Relaxed structures from a DFT study of Rh on Dy's site in Dy2O3 (Ia-3)

They can include metastable forms and reference structures, such as a clean host or a free molecule. Learned potentials proposed many of the starting structures, and made any amorphous part.

A periodic cell (Dy63O96Rh, charge -4), relaxed in r2SCAN:
160
Lattice="-10.5989 -10.5989 0 -10.5989 0 -10.5989 0 -10.5989 -10.5989" pbc="T T T"
O -12.371 -12.162 -19.904
O -14.878 -14.429 -19.823
O -17.228 -16.906 -19.645
Dy -12.896 -10.564 -18.592
Dy -13.579 -15.888 -18.546
Dy -10.534 -8.04 -18.294
Dy -15.859 -13.229 -18.201
O -17.236 -14.83 -17.37
O -14.527 -11.616 -17.356
O -16.902 -19.646 -17.251
O -9.168 -9.545 -17.301
O -14.804 -17.35 -17.219
O -11.62 -12.094 -17.196
O -19.657 -17.255 -16.935
O -14.374 -14.5 -16.934
O -12.033 -9.24 -16.863
Dy -13.228 -18.198 -15.857
Dy -15.876 -15.873 -15.874
Dy -10.586 -15.895 -15.884
Dy -18.548 -13.588 -15.892
Dy -13.228 -12.873 -15.888
Dy -15.904 -10.602 -15.874
Dy -10.556 -10.602 -15.91
Dy -7.933 -8.278 -15.893
Dy -10.593 -5.336 -15.931
O -14.422 -19.816 -14.872
O -14.404 -9.23 -14.858
O -17.374 -17.236 -14.833
O -12.082 -14.509 -14.842
O -9.07 -11.985 -14.82
O -11.637 -17.353 -14.518
O -16.928 -14.374 -14.512
O -14.832 -12.086 -14.51
O -9.523 -9.1 -14.493
O -11.636 -6.816 -14.532
O -14.512 -16.928 -14.368
O -19.818 -14.893 -14.441
O -9.218 -14.855 -14.398
O -11.944 -11.637 -14.367
O -6.667 -9.552 -14.397
Dy -15.9 -18.546 -13.588
Dy -10.583 -13.247 -13.585
Dy -3.003 -10.589 -13.253
Dy -12.919 -5.317 -13.266
Dy -12.882 -15.884 -13.222
Dy -18.196 -15.848 -13.223
Dy -13.57 -10.593 -13.248
Dy -8.277 -10.6 -13.245
Dy -10.606 -18.566 -12.89
Dy -5.305 -13.269 -12.927
Dy -15.876 -13.24 -12.881
Dy -10.582 -7.949 -12.911
O -12.164 -19.915 -12.332
O -19.899 -12.441 -12.173
O -9.23 -16.87 -12.053
O -14.498 -14.856 -12.064
O -6.682 -11.674 -12.105
O -17.141 -11.618 -12.148
O -11.941 -9.556 -12.089
O -9.208 -6.354 -12.112
O -11.63 -14.366 -11.955
O -9.545 -12.093 -11.958
O -14.794 -9.076 -11.986
O -4.369 -9.147 -11.982
O -6.344 -6.778 -11.968
O -11.678 -3.826 -12.008
O -3.826 -12.001 -11.671
O -12.084 -6.683 -11.672
O -12.097 -17.198 -11.601
O -17.35 -14.51 -11.623
O -6.801 -14.535 -11.64
O -14.334 -11.963 -11.641
O -9.088 -9.229 -11.634
Dy -10.579 -15.895 -10.581
Dy -13.238 -13.587 -10.58
Dy -7.942 -12.914 -10.594
Dy -15.885 -10.574 -10.605
Dy -10.581 -10.599 -10.594
Dy -5.296 -10.623 -10.605
Dy -13.217 -8.288 -10.597
Dy -2.634 -8.302 -10.643
Dy -7.944 -7.601 -10.599
Dy -15.913 -5.331 -10.599
Dy -10.588 -5.273 -10.628
Dy -5.302 -5.283 -10.584
Dy -13.26 -3.003 -10.596
Dy -7.989 -18.296 -10.503
Dy -18.579 -12.834 -10.528
Rh -19.89 -10.328 -10.229
O -6.825 -9.239 -9.557
O -17.12 -9.084 -9.566
O -14.364 -6.665 -9.552
O -3.84 -6.678 -9.566
O -9.119 -3.97 -9.563
O -9.088 -14.492 -9.53
O -12.071 -11.965 -9.547
O -9.539 -17.302 -9.187
O -14.84 -14.41 -9.213
O -6.356 -12.114 -9.216
O -16.823 -12.04 -9.213
O -11.6 -9.104 -9.226
O -9.56 -6.81 -9.237
O -11.987 -4.365 -9.158
O -11.968 -14.831 -9.073
O -9.219 -11.637 -9.097
O -4.006 -9.598 -9.111
O -14.433 -9.537 -9.095
O -1.338 -8.863 -9.069
O -6.685 -6.351 -9.101
O -9.155 -1.279 -8.781
Dy -10.588 -13.245 -8.278
Dy -5.301 -7.967 -8.309
Dy -15.822 -7.926 -8.267
Dy -10.684 -2.642 -8.279
Dy -18.222 -10.481 -8.082
Dy -8.317 -5.292 -7.96
Dy -2.98 -5.341 -7.961
Dy -8.265 -15.886 -7.938
Dy -12.884 -10.597 -7.943
Dy -7.602 -10.601 -7.938
Dy -10.59 -7.943 -7.597
Dy -5.308 -2.626 -7.603
O -14.507 -11.643 -6.799
O -9.233 -9.566 -6.805
O -1.355 -6.363 -6.807
O -11.958 -6.34 -6.782
O -6.68 -4.266 -6.815
O -9.544 -14.398 -6.67
O -11.647 -12.107 -6.67
O -6.349 -9.111 -6.668
O -4.252 -6.823 -6.684
O -9.573 -3.833 -6.662
O -3.81 -3.955 -6.352
O -6.784 -11.974 -6.345
O -12.102 -9.212 -6.349
O -9.101 -6.685 -6.339
O -6.769 -1.385 -6.323
Dy -13.257 -12.925 -5.305
Dy -15.917 -10.601 -5.325
Dy -10.609 -10.601 -5.269
Dy -7.966 -8.325 -5.271
Dy -2.62 -7.631 -5.324
Dy -5.312 -5.324 -5.316
Dy -7.949 -2.986 -5.332
O -9.131 -11.977 -4.339
O -6.81 -6.689 -4.255
O -1.524 -3.98 -4.299
O -9.596 -9.103 -3.968
O -4.284 -1.527 -3.964
O -6.352 -3.829 -3.945
O -11.998 -11.672 -3.816
O -6.686 -9.569 -3.799
O -3.938 -6.366 -3.825
Dy -10.591 -13.278 -3.02
Dy -5.319 -7.966 -2.984
Dy -7.615 -5.329 -2.623
Dy -8.309 -10.678 -2.541
O -3.964 -4.295 -1.531
O -6.337 -6.81 -1.369
O -8.991 -9.063 -1.266

A periodic cell (Dy63O96Rh, charge -3, atomic moments summing to 1.1 μB), relaxed in r2SCAN:
160
Lattice="-10.5989 -10.5989 0 -10.5989 0 -10.5989 0 -10.5989 -10.5989" pbc="T T T"
O -12.321 -12.138 -19.93
O -14.87 -14.42 -19.825
O -17.241 -16.912 -19.664
Dy -12.898 -10.574 -18.587
Dy -13.584 -15.891 -18.546
Dy -10.556 -8.019 -18.273
Dy -15.866 -13.232 -18.204
O -17.242 -14.836 -17.377
O -14.526 -11.626 -17.362
O -16.921 -19.659 -17.259
O -9.182 -9.546 -17.313
O -14.822 -17.364 -17.233
O -11.619 -12.098 -17.201
O -19.666 -17.254 -16.935
O -14.38 -14.507 -16.935
O -12.047 -9.235 -16.872
Dy -13.234 -18.199 -15.864
Dy -15.88 -15.877 -15.877
Dy -10.59 -15.896 -15.886
Dy -18.549 -13.591 -15.902
Dy -13.233 -12.881 -15.888
Dy -15.899 -10.6 -15.889
Dy -10.572 -10.597 -15.901
Dy -7.942 -8.275 -15.889
O -14.423 -19.819 -14.874
O -14.407 -9.226 -14.856
O -17.38 -17.239 -14.836
O -12.086 -14.516 -14.842
O -9.078 -11.98 -14.825
O -11.628 -17.37 -14.513
O -16.934 -14.375 -14.512
O -14.842 -12.085 -14.511
O -9.531 -9.096 -14.497
O -11.644 -6.811 -14.534
O -14.512 -16.932 -14.376
O -19.823 -14.89 -14.445
O -9.22 -14.855 -14.397
O -11.954 -11.638 -14.37
O -6.67 -9.549 -14.399
Dy -15.899 -18.546 -13.587
Dy -10.588 -13.245 -13.585
Dy -2.994 -10.586 -13.252
Dy -12.922 -5.311 -13.266
Dy -18.203 -15.854 -13.232
Dy -12.886 -15.891 -13.225
Dy -13.578 -10.59 -13.249
Dy -8.282 -10.596 -13.244
Dy -10.597 -18.571 -12.896
Dy -5.304 -13.261 -12.925
Dy -15.887 -13.231 -12.882
Dy -10.589 -7.945 -12.911
O -12.133 -19.933 -12.318
O -19.898 -12.419 -12.19
O -9.218 -16.898 -12.051
O -14.508 -14.848 -12.08
O -6.682 -11.666 -12.105
O -17.181 -11.605 -12.115
O -11.952 -9.551 -12.091
O -9.215 -6.348 -12.111
O -11.633 -14.373 -11.959
O -9.55 -12.09 -11.961
O -14.812 -9.079 -11.981
O -4.348 -9.138 -11.981
O -6.348 -6.776 -11.972
O -11.674 -3.819 -12.006
O -3.821 -11.993 -11.671
O -12.091 -6.676 -11.667
O -12.088 -17.21 -11.607
O -17.364 -14.506 -11.619
O -6.802 -14.531 -11.643
O -14.355 -11.961 -11.64
O -9.095 -9.224 -11.637
Dy -15.898 -15.889 -10.592
Dy -10.585 -15.893 -10.584
Dy -13.241 -13.587 -10.588
Dy -18.585 -12.865 -10.566
Dy -7.944 -12.909 -10.597
Dy -15.879 -10.577 -10.598
Dy -10.588 -10.594 -10.596
Dy -5.295 -10.616 -10.607
Dy -13.226 -8.283 -10.599
Dy -2.62 -8.312 -10.638
Dy -7.947 -7.599 -10.601
Dy -15.903 -5.313 -10.603
Dy -10.595 -5.276 -10.627
Dy -13.252 -2.989 -10.595
Dy -7.971 -18.237 -10.521
Rh -20.078 -10.273 -10.192
O -12.082 -11.963 -9.553
O -6.821 -9.234 -9.56
O -17.202 -9.127 -9.561
O -14.379 -6.665 -9.552
O -3.829 -6.676 -9.57
O -9.118 -3.954 -9.562
O -9.092 -14.495 -9.537
O -9.54 -17.31 -9.191
O -14.851 -14.4 -9.223
O -6.355 -12.109 -9.219
O -16.884 -12.036 -9.218
O -11.616 -9.1 -9.227
O -9.561 -6.802 -9.238
O -11.972 -14.833 -9.083
O -9.224 -11.635 -9.1
O -3.993 -9.592 -9.111
O -14.462 -9.534 -9.096
O -1.283 -8.917 -9.092
O -6.683 -6.346 -9.104
O -11.982 -4.349 -9.144
O -9.193 -1.215 -8.862
Dy -10.594 -13.242 -8.285
Dy -5.298 -7.964 -8.312
Dy -15.847 -7.928 -8.277
Dy -10.682 -2.65 -8.283
Dy -18.215 -10.502 -8.026
Dy -8.313 -5.292 -7.96
Dy -2.987 -5.331 -7.963
Dy -8.275 -15.883 -7.938
Dy -12.895 -10.595 -7.947
Dy -7.605 -10.599 -7.944
Dy -10.595 -7.941 -7.603
Dy -5.317 -2.629 -7.615
O -14.524 -11.641 -6.807
O -9.236 -9.559 -6.807
O -1.364 -6.361 -6.812
O -11.965 -6.339 -6.781
O -6.683 -4.256 -6.812
O -9.551 -14.398 -6.676
O -11.656 -12.102 -6.677
O -6.35 -9.107 -6.674
O -4.256 -6.814 -6.685
O -9.57 -3.826 -6.663
O -12.106 -9.212 -6.352
O -3.82 -3.946 -6.36
O -6.785 -11.974 -6.348
O -9.102 -6.681 -6.343
O -6.796 -1.366 -6.345
Dy -13.264 -12.921 -5.31
Dy -10.618 -10.599 -5.284
Dy -7.963 -8.318 -5.285
Dy -2.631 -7.625 -5.322
Dy -5.312 -5.318 -5.317
Dy -0.002 -5.329 -5.331
Dy -7.954 -2.983 -5.325
Dy -5.316 0 -5.316
O -9.132 -11.975 -4.354
O -6.81 -6.687 -4.255
O -1.53 -3.974 -4.301
O -9.578 -9.117 -3.953
O -4.286 -1.52 -3.964
O -6.354 -3.822 -3.945
O -11.997 -11.67 -3.823
O -6.685 -9.576 -3.809
O -3.944 -6.362 -3.822
Dy -10.599 -13.278 -3.025
Dy -5.321 -7.965 -2.988
Dy -8.309 -10.684 -2.612
Dy -7.612 -5.32 -2.632
O -3.959 -4.285 -1.528
O -6.339 -6.802 -1.367
O -8.96 -9.127 -1.207

A periodic cell (Dy63O96Rh, charge -1, atomic moments summing to 1 μB), relaxed in r2SCAN:
160
Lattice="-10.5989 -10.5989 0 -10.5989 0 -10.5989 0 -10.5989 -10.5989" pbc="T T T"
O -12.06 -11.906 -20.196
O -14.841 -14.385 -19.838
O -17.266 -16.949 -19.7
Dy -13.577 -15.877 -18.558
Dy -12.87 -10.557 -18.584
Dy -15.884 -13.234 -18.213
Dy -10.603 -7.95 -18.2
O -17.256 -14.847 -17.402
O -14.513 -11.631 -17.401
O -9.218 -9.552 -17.381
O -16.937 -19.695 -17.271
O -14.839 -17.383 -17.273
O -11.627 -12.076 -17.293
O -19.682 -17.255 -16.928
O -14.39 -14.516 -16.95
O -12.082 -9.227 -16.891
Dy -13.241 -18.207 -15.894
Dy -15.889 -15.893 -15.903
Dy -18.546 -13.59 -15.904
Dy -13.233 -12.89 -15.92
Dy -10.591 -10.596 -15.899
Dy -7.941 -8.286 -15.897
O -17.38 -17.265 -14.851
O -12.095 -14.527 -14.856
O -14.387 -19.833 -14.846
O -9.098 -11.975 -14.841
O -14.411 -9.225 -14.848
O -11.633 -17.413 -14.516
O -16.934 -14.396 -14.53
O -14.84 -12.096 -14.533
O -9.545 -9.097 -14.52
O -11.646 -6.796 -14.52
O -14.518 -16.942 -14.404
O -19.821 -14.86 -14.415
O -9.23 -14.86 -14.397
O -11.965 -11.646 -14.402
O -6.666 -9.554 -14.399
Dy -15.886 -18.552 -13.59
Dy -10.6 -13.253 -13.59
Dy -18.2 -15.884 -13.25
Dy -13.586 -10.598 -13.253
Dy -12.892 -15.914 -13.247
Dy -8.292 -10.597 -13.247
Dy -2.971 -10.614 -13.217
Dy -12.915 -5.298 -13.248
Dy -5.31 -13.255 -12.909
Dy -15.888 -13.245 -12.907
Dy -10.596 -7.941 -12.905
Dy -10.614 -18.621 -12.847
O -9.232 -16.983 -12.083
O -14.515 -14.859 -12.096
O -20.01 -12.255 -12.089
O -6.688 -11.654 -12.098
O -17.228 -11.624 -12.097
O -11.966 -9.551 -12.097
O -9.225 -6.333 -12.097
O -11.964 -20.208 -12.013
O -11.632 -14.414 -11.969
O -9.562 -12.093 -11.969
O -14.841 -9.1 -11.968
O -4.263 -9.12 -11.978
O -6.344 -6.798 -11.973
O -11.659 -3.809 -11.986
O -12.101 -17.285 -11.64
O -17.374 -14.525 -11.649
O -6.806 -14.537 -11.641
O -14.379 -11.975 -11.646
O -3.832 -11.975 -11.647
O -9.104 -9.223 -11.64
O -12.089 -6.667 -11.639
Dy -7.973 -18.249 -10.583
Dy -10.602 -15.924 -10.592
Dy -13.244 -13.604 -10.599
Dy -18.556 -12.889 -10.624
Dy -7.957 -12.912 -10.598
Dy -15.883 -10.603 -10.595
Dy -10.599 -10.599 -10.599
Dy -5.315 -10.594 -10.603
Dy -13.241 -8.286 -10.599
Dy -2.641 -8.309 -10.574
Dy -7.954 -7.594 -10.598
Dy -10.596 -5.274 -10.606
Dy -5.299 -5.3 -10.598
Dy -13.224 -2.948 -10.615
O -9.109 -14.531 -9.558
O -12.094 -11.975 -9.557
O -17.366 -9.223 -9.551
O -6.818 -9.223 -9.552
O -14.392 -6.661 -9.556
O -9.097 -3.913 -9.557
O -3.823 -6.674 -9.548
O -9.539 -17.388 -9.212
O -14.854 -14.4 -9.225
O -16.935 -12.078 -9.219
O -6.357 -12.098 -9.23
O -11.636 -9.104 -9.229
O -9.566 -6.784 -9.229
O -9.234 -0.99 -9.184
O -11.973 -14.864 -9.101
O -9.232 -11.647 -9.101
O -3.969 -9.574 -9.1
O -14.51 -9.543 -9.1
O -1.187 -8.943 -9.109
O -6.683 -6.339 -9.101
O -11.965 -4.215 -9.115
Dy -10.584 -2.577 -8.351
Dy -10.602 -13.257 -8.292
Dy -5.31 -7.953 -8.29
Dy -15.888 -7.943 -8.289
Dy -18.227 -10.584 -7.981
Dy -12.906 -10.601 -7.95
Dy -8.306 -5.284 -7.951
Dy -8.283 -15.899 -7.949
Dy -7.611 -10.6 -7.944
Dy -2.998 -5.313 -7.947
Dy -10.598 -7.945 -7.607
Dy -5.312 -2.646 -7.608
O -14.531 -11.644 -6.798
O -9.233 -9.552 -6.796
O -11.968 -6.337 -6.8
O -1.376 -6.337 -6.782
O -6.68 -4.256 -6.793
O -9.551 -14.401 -6.678
O -11.652 -12.101 -6.678
O -6.358 -9.102 -6.665
O -4.264 -6.802 -6.667
O -9.565 -3.785 -6.681
O -6.787 -11.973 -6.35
O -12.1 -9.223 -6.357
O -6.811 -1.365 -6.351
O -9.102 -6.671 -6.342
O -3.818 -3.933 -6.347
Dy -13.257 -12.912 -5.301
Dy -10.606 -10.602 -5.299
Dy -5.299 -10.599 -5.299
Dy -7.964 -8.308 -5.278
Dy -2.651 -7.607 -5.294
Dy -10.598 -5.3 -5.299
Dy -5.309 -5.305 -5.295
Dy 0 -5.299 -5.299
Dy -7.957 -2.991 -5.303
Dy -5.299 0 -5.299
O -9.116 -11.971 -4.306
O -1.516 -3.943 -4.269
O -6.807 -6.681 -4.248
O -9.571 -9.122 -3.905
O -6.358 -3.815 -3.925
O -4.26 -1.503 -3.926
O -11.98 -11.646 -3.817
O -6.685 -9.567 -3.797
O -3.941 -6.351 -3.796
Dy -10.595 -13.248 -2.997
Dy -5.314 -7.964 -2.985
Dy -8.327 -10.64 -2.613
Dy -7.62 -5.32 -2.639
O -3.931 -4.248 -1.497
O -6.356 -6.812 -1.359
O -9.137 -9.291 -1.002
Dy -5.299 -5.299 0
Rh 0 0 0

A periodic cell (Dy63O96Rh, charge +1, atomic moments summing to 1 μB), relaxed in r2SCAN:
160
Lattice="-10.5989 -10.5989 0 -10.5989 0 -10.5989 0 -10.5989 -10.5989" pbc="T T T"
O -11.978 -11.885 -20.302
O -14.842 -14.387 -19.834
O -17.278 -16.95 -19.702
Dy -13.583 -15.887 -18.551
Dy -12.867 -10.619 -18.569
Dy -15.9 -13.247 -18.206
Dy -10.565 -7.96 -18.218
O -17.273 -14.851 -17.388
O -14.513 -11.642 -17.41
O -9.223 -9.561 -17.382
O -16.95 -19.702 -17.279
O -14.848 -17.391 -17.273
O -11.641 -12.098 -17.31
O -12.097 -9.23 -16.998
O -19.702 -17.28 -16.948
O -14.405 -14.527 -16.949
Dy -13.244 -18.209 -15.899
Dy -15.895 -15.898 -15.896
Dy -18.551 -13.584 -15.887
Dy -13.251 -12.911 -15.907
Dy -10.601 -10.6 -15.896
Dy -7.946 -8.292 -15.884
O -12.101 -14.535 -14.854
O -9.113 -11.971 -14.855
O -14.398 -9.231 -14.856
O -14.385 -19.837 -14.841
O -17.388 -17.276 -14.848
O -11.636 -17.416 -14.509
O -16.949 -14.407 -14.525
O -14.855 -12.101 -14.532
O -9.56 -9.107 -14.527
O -11.644 -6.798 -14.531
O -14.524 -16.952 -14.404
O -9.231 -14.856 -14.399
O -19.835 -14.842 -14.386
O -11.974 -11.647 -14.418
O -6.664 -9.554 -14.398
Dy -15.884 -18.553 -13.581
Dy -10.604 -13.252 -13.589
Dy -13.59 -10.604 -13.251
Dy -12.906 -5.31 -13.251
Dy -18.207 -15.901 -13.247
Dy -12.907 -15.911 -13.249
Dy -8.294 -10.599 -13.247
Dy -2.982 -10.64 -13.239
Dy -10.614 -18.577 -12.858
Dy -15.905 -13.252 -12.911
Dy -5.313 -13.252 -12.905
Dy -10.599 -7.95 -12.904
O -9.231 -17.003 -12.099
O -14.532 -14.858 -12.1
O -17.306 -11.644 -12.103
O -6.67 -11.635 -12.09
O -11.972 -9.556 -12.096
O -9.226 -6.341 -12.085
O -11.645 -14.422 -11.973
O -9.556 -12.097 -11.972
O -14.857 -9.113 -11.971
O -4.184 -9.101 -11.966
O -6.34 -6.8 -11.966
O -11.642 -3.817 -11.976
O -11.873 -20.333 -11.948
O -20.303 -11.965 -11.895
O -12.096 -17.317 -11.641
O -17.415 -14.51 -11.638
O -6.799 -14.531 -11.643
O -14.418 -11.975 -11.645
O -3.819 -11.976 -11.641
O -9.101 -9.224 -11.642
O -12.091 -6.67 -11.637
Dy -7.959 -18.22 -10.566
Dy -10.599 -15.9 -10.597
Dy -13.25 -13.591 -10.604
Dy -18.579 -12.861 -10.63
Dy -7.95 -12.903 -10.597
Dy -15.899 -10.601 -10.601
Dy -10.598 -10.598 -10.598
Dy -5.299 -10.597 -10.596
Dy -13.248 -8.294 -10.6
Dy -2.619 -8.336 -10.567
Dy -7.947 -7.606 -10.594
Dy -10.598 -5.298 -10.6
Dy -5.299 -5.299 -10.598
Dy -13.239 -2.978 -10.632
O -9.107 -14.527 -9.561
O -12.096 -11.973 -9.556
O -17.379 -9.222 -9.557
O -6.78 -9.223 -9.552
O -14.398 -6.666 -9.554
O -3.783 -6.688 -9.56
O -9.102 -3.881 -9.557
O -0.895 -9.233 -9.302
O -9.556 -17.381 -9.222
O -14.857 -14.397 -9.231
O -17.014 -12.097 -9.232
O -6.34 -12.085 -9.226
O -11.642 -9.1 -9.225
O -9.553 -6.776 -9.225
O -9.325 -0.865 -9.25
O -11.971 -14.857 -9.112
O -9.225 -11.642 -9.1
O -14.527 -9.562 -9.108
O -3.892 -9.554 -9.095
O -6.665 -6.34 -9.097
O -11.967 -4.195 -9.099
Dy -10.598 -13.248 -8.294
Dy -15.884 -7.945 -8.293
Dy -5.292 -7.945 -8.287
Dy -10.584 -2.621 -8.34
Dy -18.215 -10.558 -7.959
Dy -12.904 -10.598 -7.951
Dy -2.99 -5.297 -7.951
Dy -8.292 -15.887 -7.946
Dy -7.607 -10.593 -7.946
Dy -8.29 -5.286 -7.948
Dy -10.593 -7.945 -7.608
Dy -5.314 -2.644 -7.616
O -14.533 -11.643 -6.8
O -9.223 -9.55 -6.78
O -1.362 -6.355 -6.812
O -11.966 -6.341 -6.798
O -6.674 -4.245 -6.793
O -9.554 -14.4 -6.666
O -11.637 -12.091 -6.671
O -6.343 -9.097 -6.665
O -4.248 -6.791 -6.672
O -9.562 -3.781 -6.689
O -6.812 -1.36 -6.356
O -6.799 -11.967 -6.341
O -12.085 -9.227 -6.343
O -9.097 -6.662 -6.343
O -3.81 -3.922 -6.349
Dy -13.252 -12.905 -5.313
Dy -10.597 -10.598 -5.302
Dy -5.299 -10.598 -5.299
Dy -7.947 -8.286 -5.291
Dy -2.646 -7.614 -5.311
Dy -10.598 -5.299 -5.299
Dy -5.302 -5.299 -5.301
Dy 0 -5.299 -5.299
Dy -7.953 -2.989 -5.298
Dy -5.299 0.001 -5.299
O -9.101 -11.968 -4.2
O -6.793 -6.671 -4.248
O -1.496 -3.917 -4.249
O -9.557 -9.099 -3.888
O -6.349 -3.807 -3.924
O -4.248 -1.495 -3.918
O -11.974 -11.637 -3.816
O -6.684 -9.555 -3.787
O -3.924 -6.346 -3.81
Dy -10.633 -13.238 -2.98
Dy -5.297 -7.95 -2.991
Dy -8.331 -10.578 -2.628
Dy -7.614 -5.31 -2.647
O -3.92 -4.248 -1.496
O -6.355 -6.81 -1.363
O -9.219 -9.313 -0.895
Dy -5.299 -5.299 0.001
Rh 0 0 0

A periodic cell (Dy63O96Rh, charge +3, atomic moments summing to 2.9 μB), relaxed in r2SCAN:
160
Lattice="-10.5989 -10.5989 0 -10.5989 0 -10.5989 0 -10.5989 -10.5989" pbc="T T T"
O -11.917 -11.842 -20.402
O -14.843 -14.387 -19.839
O -17.29 -16.951 -19.707
Dy -13.586 -15.885 -18.546
Dy -12.891 -10.623 -18.536
Dy -15.908 -13.251 -18.21
Dy -10.542 -7.935 -18.19
O -17.279 -14.849 -17.391
O -14.506 -11.631 -17.418
O -9.222 -9.569 -17.39
O -16.951 -19.708 -17.289
O -14.85 -17.391 -17.278
O -11.652 -12.097 -17.34
O -19.708 -17.29 -16.95
O -14.413 -14.523 -16.952
O -12.105 -9.229 -17.038
Dy -13.251 -18.211 -15.908
Dy -15.9 -15.899 -15.899
Dy -18.546 -13.586 -15.885
Dy -13.253 -12.92 -15.902
Dy -10.596 -10.607 -15.888
Dy -7.938 -8.295 -15.874
O -12.106 -14.539 -14.855
O -9.117 -11.97 -14.861
O -14.399 -9.23 -14.859
O -14.387 -19.839 -14.843
O -17.392 -17.278 -14.849
O -11.632 -17.419 -14.506
O -16.953 -14.413 -14.522
O -14.855 -12.106 -14.539
O -9.564 -9.109 -14.535
O -11.644 -6.798 -14.534
O -14.523 -16.953 -14.413
O -9.231 -14.859 -14.398
O -19.839 -14.844 -14.386
O -11.976 -11.651 -14.428
O -6.664 -9.553 -14.399
Dy -15.885 -18.546 -13.586
Dy -10.602 -13.253 -13.589
Dy -18.211 -15.908 -13.251
Dy -12.92 -15.902 -13.253
Dy -3.006 -10.655 -13.262
Dy -13.589 -10.602 -13.253
Dy -12.903 -5.323 -13.259
Dy -8.294 -10.601 -13.245
Dy -10.623 -18.536 -12.89
Dy -15.902 -13.254 -12.92
Dy -5.323 -13.26 -12.903
Dy -10.596 -7.953 -12.903
O -9.229 -17.038 -12.105
O -14.54 -14.856 -12.105
O -17.341 -11.652 -12.096
O -6.662 -11.633 -12.088
O -11.973 -9.554 -12.099
O -9.228 -6.337 -12.08
O -11.651 -14.428 -11.976
O -9.553 -12.099 -11.973
O -14.861 -9.117 -11.97
O -4.16 -9.092 -11.968
O -6.338 -6.798 -11.966
O -11.627 -3.807 -11.974
O -11.843 -20.401 -11.916
O -20.405 -11.916 -11.841
O -12.096 -17.34 -11.652
O -14.429 -11.976 -11.651
O -17.418 -14.506 -11.629
O -6.798 -14.534 -11.643
O -3.807 -11.974 -11.628
O -9.098 -9.225 -11.644
O -12.089 -6.663 -11.634
Dy -13.262 -3.007 -10.654
Dy -10.606 -15.888 -10.597
Dy -13.253 -13.589 -10.602
Dy -18.537 -12.891 -10.622
Dy -7.952 -12.903 -10.596
Dy -15.888 -10.597 -10.607
Dy -10.598 -10.599 -10.598
Dy -5.309 -10.601 -10.591
Dy -13.245 -8.295 -10.601
Dy -2.661 -8.307 -10.575
Dy -7.945 -7.609 -10.595
Dy -10.591 -5.31 -10.601
Dy -5.3 -5.299 -10.598
Dy -7.935 -18.191 -10.543
O -9.109 -14.535 -9.564
O -12.099 -11.973 -9.553
O -17.39 -9.223 -9.569
O -14.399 -6.664 -9.553
O -3.78 -6.691 -9.568
O -6.769 -9.222 -9.546
O -9.102 -3.858 -9.546
O -0.792 -9.282 -9.356
O -9.355 -0.797 -9.281
O -9.57 -17.39 -9.223
O -14.859 -14.399 -9.23
O -17.038 -12.106 -9.229
O -6.336 -12.08 -9.227
O -11.644 -9.098 -9.224
O -9.547 -6.77 -9.222
O -11.97 -14.861 -9.117
O -9.224 -11.644 -9.098
O -14.535 -9.565 -9.109
O -3.857 -9.546 -9.101
O -6.658 -6.342 -9.091
O -11.968 -4.16 -9.093
Dy -10.601 -13.245 -8.294
Dy -15.875 -7.939 -8.294
Dy -5.296 -7.944 -8.277
Dy -10.575 -2.662 -8.307
Dy -12.903 -10.596 -7.952
Dy -8.294 -15.874 -7.938
Dy -7.608 -10.595 -7.944
Dy -18.191 -10.543 -7.935
Dy -8.278 -5.296 -7.944
Dy -2.987 -5.29 -7.946
Dy -10.595 -7.944 -7.608
Dy -5.313 -2.651 -7.611
O -14.534 -11.644 -6.798
O -9.222 -9.547 -6.769
O -1.358 -6.353 -6.811
O -11.967 -6.338 -6.798
O -6.675 -4.245 -6.785
O -9.554 -14.399 -6.664
O -11.633 -12.088 -6.662
O -6.342 -9.092 -6.658
O -4.245 -6.785 -6.675
O -9.566 -3.779 -6.691
O -6.811 -1.358 -6.354
O -6.798 -11.967 -6.338
O -12.081 -9.228 -6.336
O -9.092 -6.658 -6.341
O -3.806 -3.919 -6.348
Dy -13.259 -12.903 -5.323
Dy -10.601 -10.591 -5.309
Dy -5.299 -10.599 -5.298
Dy -7.944 -8.278 -5.295
Dy -2.651 -7.611 -5.312
Dy -10.599 -5.299 -5.298
Dy -5.298 -5.298 -5.298
Dy 0 -5.299 -5.299
Dy -7.946 -2.987 -5.289
Dy -5.299 0 -5.298
O -9.093 -11.968 -4.159
O -6.785 -6.675 -4.245
O -1.489 -3.908 -4.247
O -9.546 -9.101 -3.858
O -6.348 -3.806 -3.919
O -4.247 -1.49 -3.907
O -11.975 -11.628 -3.807
O -6.692 -9.567 -3.779
O -3.919 -6.348 -3.806
Dy -10.656 -13.263 -3.007
Dy -5.289 -7.946 -2.987
Dy -8.307 -10.575 -2.661
Dy -7.611 -5.312 -2.651
O -3.908 -4.247 -1.489
O -6.354 -6.811 -1.358
O -9.28 -9.356 -0.795
Dy -5.299 -5.3 0.001
Rh 0 0 0
